YRh₃B₂ (112̄1) [P6/mmm, no. 191] by DFT (r2SCAN) → surface energy 1.92 J/m2
thorium nitride fluoride [R3̄m, no. 166] by r2SCAN+rVV10 → calculated least direct gap 2.55 eV; vs measured: band gap 3.0 eV (approximate experimental value)
Te5O12F6 [P-3] by HSE06+D3 → formation energy -1.23 eV/atom
ordered Mg₀.₅Zn₀.₅Se₀.₅S₀.₅ (101̄0) [P3m1, no. 156] by r2SCAN+rVV10 → surface energy 0.62 J/m2
B1 barium oxide by r2SCAN+rVV10 → calculated band gap 2.27 eV; vs measured: band gap 4.0 eV (rocksalt)
As-doped CdTe (10^17.6 cm⁻³) grown at 500 °C with an anion share of 0.1 by HSE (33% exact exchange) with PBEsol spin-orbit shift → acceptor level 0.0821 eV
V₂BC [Cmcm, no. 63] by r2SCAN+rVV10 → density 5.72 g/cm³, energy above competing phases 42 meV/atom, cohesive energy 6.71 eV/atom, states at Fermi level 0.49 per eV per atom
vacant four-coordinate lattice site next to Sc in ZrO₂ at a chemical potential offset Δμ(O) = −4 eV by VASP (PBEsol, Makov-Payne) (remark: Fermi level 2 eV below the conduction edge) → formation energy 1.27 eV
Cd-ZIF with Cl at the 2-position and H at the 4- and 5-positions of the linker by our DFT code (PBE-D4) → stiffness under even strain 4.76 GPa, static permittivity 2.08, largest sphere that fits 12.4 Å
HfCuSiAs [P4/nmm, no. 129] by DFT (r2SCAN) → formation energy -0.59 eV/atom
GaAs, doped with 10^16.2 cm⁻³ Mg, grown at 900 °C with anion share 0 by our DFT code (r2SCAN) (remark: an upper limit) → log10 of the compensating charge per cm³ 12
Nb-doped WS₂ (10^19.2 cm⁻³) grown at 700 °C with an anion share of 0.6 by VASP (PBEsol with hybrid band edges) (remark: in holes, at the solubility limit) → log10 of the doping limit per cm³ 19.36